DFT results

ScAlN2 (space group C2/m) (+0.8% biaxial strain in the (010) plane) was studied in DFT-LDA, where its V/N equals 10 Å³ per atom.
Within DFT (PBE), Pd (space group Fm-3m) is found to have a V/N of 15 Å³ per atom. Experiment gives Pd (Fm-3m) a volume of 14.75 Å³/atom (diffraction).